First-principles data

Sc4InAl2N7 [Cm, no. 8] by PBE => hole mass (harmonic mean over directions) 0.517 m_e
Na6AsPS4Se4 [P1, no. 1] by PBEsol => hole mass (harmonic mean over directions) 0.832 m_e, energy of mixing from Na3PS2Se2 and Na3AsS2Se2 in the P21 structure 0.182 meV/atom
AuSbO4 [C2/c, no. 15] by PBEsol (remark: doubtful) => hole mass (harmonic mean over directions) 4.495 m_e
Al2CS [R3m] by PBE (remark: doubtful) => hole mass (harmonic mean over directions) 0.485 m_e
LaBi3Al4O12 [Im-3m, no. 229] by PBEsol => hole mass (harmonic mean over directions) 1.208 m_e
InCr3O4Cl4 [Fmm2, no. 42], atomically thin sheet, 2-layer slab by rev-vdW-DF2 => hole mass (harmonic mean over directions) 0.836 m_e, largest spin moment on one atom 2.850 μB
Sn2GeS2Se4 [Cm, no. 8], atomically thin sheet, 1L by PBE+D3(BJ) => hole mass (harmonic mean over directions) 0.378 m_e
K4Ag2NbVS8 [F222, no. 22] by MS2 => hole mass (harmonic mean over directions) 1.522 m_e
Cu3AgO2 [R-3m, no. 166] by PBE => hole mass (harmonic mean over directions) 0.578 m_e, shear modulus (Hill average) 9.80 GPa, Young's modulus (Hill average) 28.00 GPa, highest zone-centre vibration of the computed cell 603.6 cm⁻¹, Poisson's ratio (Hill average) 0.429, longitudinal speed of sound in a polycrystal 3.570 km/s
ScBiAl2O6 [R3, no. 146] by PBEsol => hole mass (harmonic mean over directions) 1.533 m_e, shear modulus (Hill average) 96.20 GPa, Young's modulus (Hill average) 242.5 GPa, elastic constant C11 349.5 GPa, elastic constant C12 147.8 GPa, elastic constant C13 81.39 GPa
ordered SnS1.5Se0.5 [Cm, no. 8], atomically thin sheet, 3-layer slab by PBE+D3(BJ) (remark: doubtful) => hole mass (harmonic mean over directions) 0.472 m_e
Hf2MoWO10 [Pm] by PBE+U (remark: doubtful) => hole mass (harmonic mean over directions) 2.654 m_e
ordered Hf0.5Ti0.5Cl4 [P2, no. 3] by PBE+D3(BJ) (remark: doubtful) => hole mass (harmonic mean over directions) 1.904 m_e
ordered WSe1.5Te0.5 [Pmn21, no. 31] by LDA => hole mass (harmonic mean over directions) 1.028 m_e
2H β-GaSe by PBE+D3(BJ) => hole mass (harmonic mean over directions) 0.216 m_e [observed: hole mass = 0.8 m_e (hexagonal, in the basal plane)]
TiSiO4 [Pmc21, no. 26] by rev-vdW-DF2 (remark: doubtful) => hole mass (harmonic mean over directions) 1.724 m_e
Hf3SeS5 [P31m, no. 157] by PBE+D3(BJ) => hole mass (harmonic mean over directions) 0.575 m_e
BeGeAsP [I212121, no. 24] by PBEsol => hole mass (harmonic mean over directions) 0.203 m_e, shear modulus (Hill average) 58.31 GPa, Young's modulus (Hill average) 141.7 GPa, highest zone-centre vibration of the computed cell 583.4 cm⁻¹, Poisson's ratio (Hill average) 0.215, longitudinal speed of sound in a polycrystal 6.178 km/s
SnPtS2Se2 [C2/m, no. 12], atomically thin sheet, 2-layer slab by PBE+D3(BJ) => hole mass (harmonic mean over directions) 0.347 m_e
Na3CuO2 [R-3c, no. 167] by PBEsol+U (remark: doubtful) => hole mass (harmonic mean over directions) 2.916 m_e
ordered Si0.5Ge2.5N4 [I-4, no. 82] by r²SCAN (remark: doubtful) => hole mass (harmonic mean over directions) 1.482 m_e
SnGe2S4O2 [P1, no. 1] by r²SCAN => hole mass (harmonic mean over directions) 0.909 m_e, energy of mixing from SnGe2O6 and SnGe2S6 in the C2 structure 36.09 meV/atom
ordered Mg0.5Hg0.5I2 [P21/m, no. 11], atomically thin sheet, 2-layer slab by MS2 (remark: doubtful) => hole mass (harmonic mean over directions) 0.713 m_e
KRbSn2O3 [R-3m] by PBEsol => hole mass (harmonic mean over directions) 0.193 m_e, shear modulus (Hill average) 21.96 GPa, Young's modulus (Hill average) 52.30 GPa, elastic constant C11 80.68 GPa, elastic constant C12 22.85 GPa, elastic constant C13 4.94 GPa
In3P2As [Imm2, no. 44] by PW91 (remark: doubtful: the gap is so narrow that the bands may be inverted) => hole mass (harmonic mean over directions) 0.049 m_e
In4GaBP3As3 [Cm, no. 8] by r2SCAN+D4 => hole mass (harmonic mean over directions) 0.106 m_e
ordered Sn0.0625Ge0.0625Si0.875 [Amm2, no. 38] by TPSS => hole mass (harmonic mean over directions) 0.217 m_e
O1-NiO2 [P-3m1, no. 164], atomically thin sheet, 2-layer slab by LDA (remark: doubtful) => hole mass (harmonic mean over directions) 3.314 m_e
ScInN2 [P4/mmm] by revPBE (remark: doubtful) => hole mass (harmonic mean over directions) 0.514 m_e
BaSr2Sc2S6 [I4mm] by PBEsol => hole mass (harmonic mean over directions) 0.579 m_e
PbSnCl4 [Pmn21] by revTPSS (remark: doubtful) => hole mass (harmonic mean over directions) 2.774 m_e
3R-MoS2 [R3m, no. 160] by non-SCC DFTB+LJ (tight binding) => hole mass (harmonic mean over directions) 0.650 m_e [observed: MoS2 (2H, P63/mmc): hole mass = 0.8 m_e (in the basal plane, 20 K, ARPES)]